{"formula": "cubic perovskite barium titanium oxide", "lab value": "BaTiO3 (tetragonal perovskite, P4mm): highest zone-centre phonon 520 cm⁻¹ (powder, 300 K, Raman spectroscopy)", "xc": "PET-OMat-S (machine-learned potential)", "remark": "without LO-TO splitting", "highest phonon wavenumber at q = 0 (without LO–TO splitting) [cm⁻¹]": 452}
{"formula": "tetragonal ordered Cd0.5Hg0.5S", "sg": "P-4m2", "case": "-1.5% biaxial strain in the (001) plane", "xc": "PBE", "remark": "without LO-TO splitting", "highest phonon wavenumber at q = 0 (without LO–TO splitting) [cm⁻¹]": 270}
{"formula": "hcp Fe", "sg": "P63/mmc", "xc": "MEAM (force field)", "remark": "without LO-TO splitting", "highest phonon wavenumber at q = 0 (without LO–TO splitting) [cm⁻¹]": 257}
{"formula": "rhombohedral K5AuCSe", "sg": "R3m", "xc": "SevenNet-0 (machine-learned potential)", "remark": "without LO-TO splitting", "highest phonon wavenumber at q = 0 (without LO–TO splitting) [cm⁻¹]": 508}
{"formula": "LiMgSn", "sg": "P63/mmc", "xc": "PBE", "remark": "without LO-TO splitting", "highest phonon wavenumber at q = 0 (without LO–TO splitting) [cm⁻¹]": 277}
{"formula": "orthorhombic Cu3TaAs2I2", "sg": "Cmm2", "case": "at 6 GPa", "xc": "PET-MAD-S 1.6 (machine-learned potential)", "remark": "without LO-TO splitting", "highest phonon wavenumber at q = 0 (without LO–TO splitting) [cm⁻¹]": 288}
{"formula": "monoclinic Ni3Ag3Sn2", "sg": "Pm", "xc": "PET-OMat-S (machine-learned potential)", "remark": "without LO-TO splitting", "highest phonon wavenumber at q = 0 (without LO–TO splitting) [cm⁻¹]": 216}
{"formula": "rhombohedral ordered In0.25Ga0.25Al0.5P", "sg": "R3m", "xc": "GFN1-xTB (tight binding)", "remark": "without LO-TO splitting", "highest phonon wavenumber at q = 0 (without LO–TO splitting) [cm⁻¹]": 407}